Simulation summary

SnZr2Hf2Se10 [R-3m] by LDA → calculated electronic band gap 0.00 eV
NiAs-type BaO [P63/mmc] by r²SCAN → atomic volume 20.5 Å3/atom
ordered Cs0.5Rb0.5PbCl3 [P4/mmm] by HSE06@PBE → calculated electronic band gap 2.51 eV
3R-GaSe, (0001) plane strained biaxially by +1% by SevenNet-0+D3(BJ) (machine-learned potential) → atomic volume 25.2 Å3/atom [experiment: unstrained GaSe (P63/mmc): volume = 24.24 Å³/atom (diffraction)]
L10 PdFe [P4/mmm] by PBE → density of states within about 0.2 eV of the Fermi energy 0.702 states/eV per atom, average band velocity magnitude at EF 4.411 10⁵ m/s, spin polarization around the Fermi energy -59.38 %, maximum site-projected spin moment 3.041 Bohr magnetons [experiment: ordered moment = 3.01 μB (for Fe, extrapolated from room temperature to 0 K, by neutron diffraction)]
ordered Cd0.5Hg0.5I2 [C2/m] by PBEsol0 → calculated electronic band gap 2.41 eV
Al3Ta [I4/mmm], at the lattice parameters of VAl3 by PBE → calculated electronic band gap 0.00 eV [experiment: unstrained Al3Ta (I4/mmm): band gap = 0 eV (metallic, no gap)]
Sr2TiN2Cl2 [I4/mmm] by SevenNet-0 (machine-learned potential) → incompressibility 51 GPa
GaInSe3, 2D sheet, in-plane uniaxial ε = +1%, ⊥ shortest lattice translation by PBE → calculated electronic band gap 0.36 eV
PbSi2Ge3 [C222_1] by PBE → formation energy from the elements 0.16 eV atom⁻¹
GaTi2SeS2 [C2], uniaxial [010] strain of +2.4%, laterally clamped by PBE → density of states within about 0.2 eV of the Fermi energy 0.780 states/eV per atom, strain energy 2.950 meV atom⁻¹, stress along the uniaxial loading direction (positive for tension) 2.015 GPa
PtCo2RuSi8 [Pmmm] by PBEsol → formation energy from the elements -0.51 eV atom⁻¹